Computed values

Calculations on Hf5Pd3 (space group P63/mcm) with DFT-r2SCAN yield a V/N of 19.3 A^3/atom.
Calculations on BiSc2ZrS2 (space group P-3m1) with DFT-r2SCAN yield a V/N of 20.4 A^3/atom.
With DFT-r2SCAN, we obtain for OsSbP (space group #14) a V/N of 18.0 A^3/atom.
With DFT-r2SCAN, we obtain for lithium tungstate-I a V/N of 13.5 A^3/atom. Experiment gives it a volume of 13.61 Å³/atom (diffraction).
Calculations on FeNi2 (space group #71) with DFT-r2SCAN yield a V/N of 10.9 A^3/atom.
Calculations on Li8Hf3TiN8 (space group #6) with DFT-r2SCAN yield a V/N of 9.6 A^3/atom.
With DFT-r2SCAN, we obtain for CoNi2OsRh2Pt4 (space group #99) a V/N of 13.6 A^3/atom.
With rev-vdW-DF2, we obtain for Ta5Re2Se2 (space group #139) a V/N of 18.0 A^3/atom.
With DFT-r2SCAN, we obtain for TaNi (space group Pmma) a V/N of 14.1 A^3/atom.
Calculations on KYPt4 (space group #216) with DFT-r2SCAN yield a V/N of 18.9 A^3/atom.
Calculations on KLiGdF5 (space group #14) with DFT-r2SCAN yield a V/N of 14.0 A^3/atom.
Calculations on GaRhTe3 (space group #160) with r²SCAN+rVV10 yield a V/N of 27.6 A^3/atom.
Calculations on TlCuO2 (space group #63) with r²SCAN+rVV10 yield a V/N of 16.1 A^3/atom.
Calculations on K2Hg3C22 (space group Cmmm) with DFT-r2SCAN yield a V/N of 13.8 A^3/atom.
Calculations on CsCu6Ge2 (space group #123) with DFT-r2SCAN yield a V/N of 18.9 A^3/atom.
With r²SCAN+rVV10, we obtain for Hf3Zr3O10Se2 (space group #7) a V/N of 12.7 A^3/atom.
With r²SCAN+rVV10, we obtain for Ag2In2Te3Se (space group #81) (without spin polarization) a V/N of 31.9 A^3/atom.
Calculations on Ge9Si8 (space group R-3m) with DFT-HSE06 yield a V/N of 24.7 A^3/atom.
With DFT-r2SCAN, we obtain for Nb3Mo7 (space group C2/m) a V/N of 16.2 A^3/atom.
Calculations on Hf9SbTe17 (space group #156) with DFT-r2SCAN yield a V/N of 32.0 A^3/atom.
Calculations on Si2C (disilicon carbide) (space group #122) with DFT-r2SCAN yield a V/N of 14.1 A^3/atom.
Calculations on K2BeS2 (space group #72) with DFT-r2SCAN yield a V/N of 23.5 A^3/atom.
Calculations on Ba7Cu8PtSi16O48 (space group #1) with DFT-HSE06 yield a V/N of 13.9 A^3/atom.
Calculations on PbS3 (space group #11) with r²SCAN+rVV10 yield a V/N of 25.4 A^3/atom.
With DFT-r2SCAN, we obtain for KNa3Al4Te6 (space group #12) a V/N of 31.5 A^3/atom.
Calculations on tetragonal thallium fluoride (space group #129) with DFT-r2SCAN yield a V/N of 23.5 A^3/atom. In the lab, it shows a volume of 21.91 Å³/atom (diffraction).
Calculations on GeO2 (space group I4/m) with DFT-r2SCAN yield a V/N of 9.9 A^3/atom. In experiments on GeO2 (P42/mnm), the volume is 9.26 Å³/atom (diffraction).
With r²SCAN+D4, we obtain for Lu2YC (space group #71) a V/N of 23.7 A^3/atom.
Calculations on RbY2AgSe4 (space group Cmcm) with r²SCAN+rVV10 yield a V/N of 27.1 A^3/atom.
Calculations on AlN (aluminum nitride) (space group #216) with DFT-r2SCAN yield a V/N of 10.4 A^3/atom. Experiment gives AlN (P63mc) a volume of 10.43 Å³/atom (diffraction).
With DFT-HSE06, we obtain for Ba3Sc2O5F2 (space group #139) a V/N of 16.5 A^3/atom.
Calculations on double perovskite LiBa2IO6 with DFT-r2SCAN yield a V/N of 13.8 A^3/atom.